First-principles data

formula & space group & case & theory & computed minimum direct band gap [eV] & measured \\
\hline
tetragonal TiZrSr$_2$O$_6$ & No. 123 & at a pressure of 6 GPa & DFT-PBE & 2.159 & - \\
tetragonal MgNaAs & No. 129 & - & GW (G0W0 from PBE) & 1.695 & - \\
cubic AgCu$_3$Cl$_4$ & No. 215 & - & DFT-r2SCAN & 0.786 & - \\
trigonal GaInN$_2$ & No. 156 & (0001) plane strained biaxially by +2% & HSE06@PBE & 1.084 & In0.5Ga0.5N (alloy, wurtzite, P63mc): band gap 1.75 eV (film, 295 K, optical absorption) \\
tetragonal Cs$_2$ClBr & No. 123 & (001) plane strained biaxially by +1.5% & DFT-HSE06 & 5.932 & - \\
WSSe & P3m1 & - & DFT-PBE & 0.684 & WSSe (alloy, P63/mmc): optical gap 1.77 eV (1 layer, micro-photoluminescence peak) \\
orthorhombic As$_4$S$_4$TeSe & No. 44 & - & r²SCAN+rVV10 & 1.839 & - \\
orthorhombic InB$_3$N$_4$ & No. 44 & at a pressure of 3 GPa & r²SCAN+SOC & 0.539 & - \\
cubic SiC$_7$ & No. 215 & (001) plane strained biaxially by +1.6% & DFT-PBE & 2.551 & - \\
rutile SnO$_2$ & No. 136 & +1.5% uniaxial deformation along [001] & DFT-PBEsol & 0.774 & unstrained SnO2 (P42/mnm): band gap 3.5 eV (approximate) \\
tetragonal LiCs$_2$SbCl$_6$ & No. 123 & at the lattice parameters of Cs$_2$LiSbBr$_6$ & revTPSS & 0.769 & - \\
orthorhombic BaSi$_6$N$_8$ & No. 44 & +5.4% shear deformation between [001] and [010] & DFT-r2SCAN & 4.157 & - \\
K3Sb & P63/mmc & - & GW (G0W0 from PBE) & 0.714 & band gap 1.1 eV (hexagonal, n-type photocathode) \\
trigonal GeSiO$_4$ & No. 164 & - & DFT-r2SCAN & 4.745 & - \\
orthorhombic Cd$_4$Zn$_2$SeTe$_5$ & No. 25 & (010) plane strained biaxially by +0.8% & PBE0@PBE & 2.031 & - \\
trigonal ScGe$_2$SbTe$_5$ & No. 156 & - & DFT-HSE06 & 0.670 & - \\
trigonal SnSiC$_2$ & No. 156 & (0001) plane strained biaxially by -2.25% & GW (G0W0 from PBE) & 2.914 & - \\
monoclinic Sc$_3$InN$_4$ & No. 6 & at the lattice parameters of InGa$_3$N$_4$ & DFT-PBE & 3.367 & - \\
orthorhombic HfSiO$_4$ & No. 65 & - & WC & 1.777 & - \\
CuPt-ordered AlGaAs$_2$ & - & at a pressure of 0.5 GPa & GLLB-SC & 1.602 & - \\
trigonal ZnSiN$_2$ & No. 156 & - & optB88-vdW & 0.674 & - \\
trigonal YLaO$_3$ & No. 156 & - & DFT-PBE & 4.439 & - \\
monoclinic Ta$_2$ZrMgO$_8$ & No. 8 & at the lattice parameters of CdZrTa$_2$O$_8$ & DFT-PBEsol & 3.572 & - \\
hexagonal ZnCdS$_2$ & No. 186 & - & PBE0@PBE & 3.166 & - \\
Sb$_2$S$_3$ & - & freestanding sheet & DFT-PBE & 1.378 & - \\
rock-salt LiBr & Fm-3m & +1.8% shear strain between [001] and [110] & GW (G0W0 from PBE) & 7.071 & unstrained LiBr (NaCl structure, Fm-3m): band gap 7.95 eV \\
SnGeTe2 & Cm & - & rSCAN & 0.609 & - \\
CdS & P63mc & at 12 GPa & PBE+D3(BJ) & 1.440 & CdS (sphalerite, F-43m) at ambient pressure: band gap 2.42 eV (298 K) \\
Ga4AlP5 & R3m & - & DFT-r2SCAN & 2.187 & - \\
rhombohedral GaInSc$_2$O$_6$ & No. 146 & -0.75% uniaxial deformation along [11$\bar{2}$0] & DFT-PBE & 3.282 & - \\
trigonal Mo$_2$Se$_3$Te & No. 156 & (0001) plane strained biaxially by +0.8% & DFT-PBE & 1.039 & Mo2Se3Te (alloy, P63/mmc): optical gap 1.42 eV (1 layer, photoluminescence peak) \\
tetragonal AlGaIn2P4 & P-4m2, #115 & biaxially strained by +0.5% in the (001) plane & GW (G0W0 from PBE) & 1.945 & - \\